DFT results

According to LDA, BiSbTe₂S (space group P2/m, #10) has a volume per atom of 29.4 Å^3/atom.

At the PET-MAD-S 1.6+D3(BJ) (machine-learned potential) level, alpha-diarsenic tritelluride (ε_biax = +2% in the (001) plane) (remark: without LO-TO splitting) shows an ω_max(Γ) of 197 cm-1. As measured, unstrained As2Te3 (alpha, monoclinic, C2/m) has a highest zone-centre phonon of 200 cm⁻¹ (powder, 300 K, Raman spectroscopy).

According to r2SCAN+D4, LiLa₂CuO₂S₂ (space group P-4m2, #115) has a total (electronic + ionic) dielectric constant of 17.9.

According to HISS, Heusler HfCo2Sn (space group Fm-3m) (remark: without LO-TO splitting) has an ω_max(Γ) of 207 cm-1.

At the PBEsol level, Nb₄VN₅ (space group Amm2, #38) (remark: doubtful) shows a bulk resistivity at room temperature of 38.2 μΩ·cm.

At the PET-OMAD-S (machine-learned potential) level, LaGaSe2 (space group P21/m) shows a G_VRH of 27.74 GPa, a modulus of elasticity (Hill average) of 70.01 GPa, a Poisson's ratio (Voigt–Reuss–Hill average) of 0.262, a longitudinal wave velocity of the polycrystalline aggregate of 3.684 km/s, a polycrystalline shear wave velocity of 2.092 km/s and a θ_D from elastic constants of 240.1 K.

According to LDA, Cu₂SnSb (space group R3m, #160) has a DOS within ~0.2 eV of E_F of 0.418 states/eV per atom and a mean Fermi speed of 9.350 10⁵ m/s.

According to HSE06, CaPdRuSi₂ (space group F222, #22) has a volume per atom of 16.8 Å^3/atom.

According to PBEsol, ordered Ba₀.₈Ca₀.₂O (space group I4/m, #87) has a C33 of 132.3 GPa, a C44 of 36.16 GPa, a highest Gamma-point phonon wavenumber of the calculated cell of 326.1 cm-1, a Poisson's ratio (Voigt–Reuss–Hill average) of 0.283, a longitudinal wave velocity of the polycrystalline aggregate of 4.742 km/s and a polycrystalline shear wave velocity of 2.606 km/s.

At the HSE06 level, Zr₃PdAl₃Si₂ (space group P-62m, #189) shows a C33 of 214.7 GPa, a C44 of 99.20 GPa, a Poisson's ratio (Voigt–Reuss–Hill average) of 0.314, a longitudinal wave velocity of the polycrystalline aggregate of 6.279 km/s, a polycrystalline shear wave velocity of 3.273 km/s and a θ_D from elastic constants of 425.2 K.

According to r2SCAN+D3(BJ), HfSeS (space group P-3m1, #164) (4/4 superlattice) has a crystal density of 6.786 g cm⁻³, an average nearest-neighbor distance ⟨d_NN⟩ of 2.588 Å, a unit-cell parameter a of 3.683 Å, a c of 24.13 Å, a mean nearest-neighbour (NN) distance of sulfur for a coordination number of 3 of 2.542 Å and a mean nearest-neighbour (NN) distance of selenium for a coordination number of 3 of 2.655 Å.

At the SCAN+rVV10 level, TaRhNi₄ (space group F-43m, #216) (+1.5% equibiaxial strain in (001), other strain components zero) shows a DOS within ~0.2 eV of E_F of 1.063 states/eV per atom.

At the PET-OMat-S (machine-learned potential) level, C15 NbCr₂ (space group Fd-3m, #227) (-0.8% strain applied along the [001] axis) shows a frequency of the lowest Γ-point optical mode (negative values denote imaginary frequencies) of 188.8 cm-1.

According to HSEsol, Pt₈NiPd (space group P4/m, #83) (ε_biax = +0.8% in the (001) plane) has a magnetic moment of 0.54 Bohr magnetons per atom.

At the SevenNet-l3i5 (machine-learned potential) level, ordered Cd₀.₅Zn₀.₅PbSb₂ (space group I-4, #82) shows a volume per atom of 36.4 Å^3/atom.

According to r2SCAN, PdSn₄ (space group Ccce, #68) has a ΔE_f of -0.15 eV per atom. Measurements on it find a formation enthalpy of -135 kJ/mol.

According to r2SCAN+SOC, Nb₂Ru₂CN (space group Imm2, #44) has a DOS within ~0.2 eV of E_F of 0.741 states/eV per atom.

According to LDA, ScAlN2 (space group R-3m) has a hole effective mass (harmonic mean over directions) of 0.460 m_e.

At the PBEsol+DMFT level, CrMo₃Ru₂ (space group R-3m, #166) (ε_biax = +2.4% in the (11-20) plane) shows a long-time d-shell moment in the paramagnet (maximum over sites) of 0.285 Bohr magnetons, a maximum short-time (τ = 0) d-shell moment of 1.989 Bohr magnetons and a mass enhancement m*/m of 1.234.

At the HSE06 level, Ag₂AuTlTiO₄ (space group P-42m, #111) (remark: without LO-TO splitting) shows an ω_max(Γ) of 656 cm-1.

At the PET-MAD-S 1.6 (machine-learned potential) level, WNbCSn (space group P-6m2, #187) shows a frequency of the lowest Γ-point optical mode (negative values denote imaginary frequencies) of 55.82 cm-1.

At the rSCAN level, CsLiTe (space group P4/nmm, #129) shows a volume per atom of 35.8 Å^3/atom.

According to PET-OMat-S+D3(BJ) (machine-learned potential), Na₂LiAg₃C₆ (space group R32, #155) has a volume per atom of 19.3 Å^3/atom.

According to r2SCAN+rVV10, Pb3SrO4 (space group Pm-3m) has a volume per atom of 17.2 Å^3/atom.

According to HSE06+D3(BJ), ordered HgTe₀.₇₅Se₀.₂₅ (space group Pm, #6) has a ΔE_f of -0.18 eV per atom.

At the G0W0+BSE level, ordered Ti₀.₅Zr₀.₅O₂ (space group Pmc2₁, #26) (using the TiGeO₄ cell parameters) shows a binding energy E_b of the lowest-energy direct exciton of 0.891 eV, an optical gap (lowest bright exciton) of 4.394 eV and an index of refraction at 589 nm (excitons included) of 2.186. Experimentally, Ti0.5Zr0.5O2 (Pbcn) has a refractive index of 2.2 (film, at 500 nm).

According to r2SCAN+D3(BJ), ordered Rb₂Te₀.₅Se₀.₅S₂ (space group Cm, #8) (remark: doubtful: it includes the strain energy of another functional's geometry) has a ΔE_f of -1.04 eV per atom.

According to r2SCAN, In2Al3As3P2 (space group Imm2) (at 2 GPa) has a longest P–X distance (X = first-shell neighbor) of 2.518 Å and a ΔV/V of -2.552 %.

At the PBEsol level, rubidium bisulfide (space group P2₁/m, #11) (+1.5% equibiaxial strain in (010), other strain components zero) shows a computed energy band gap of 2.98 eV.

At the PET-OMat-S+D3(BJ) (machine-learned potential) level, In₂GaSe₃ (space group C2/m, #12) shows a G_VRH of 14.52 GPa, a modulus of elasticity (Hill average) of 36.41 GPa, a highest Gamma-point phonon wavenumber of the calculated cell of 256.5 cm-1, a ΔH_mix relative to GaSe (C2/m) and InSe (C2/m) of 5.074 meV per atom and a Poisson's ratio (Voigt–Reuss–Hill average) of 0.253.

At the HSE06 level, HfSn₃O₈ (space group Pm, #6) shows a computed minimum direct band gap of 4.134 eV.

At the r2SCAN level, Ti3VAl2C2 (space group P3m1) shows a computed energy band gap of 0.00 eV.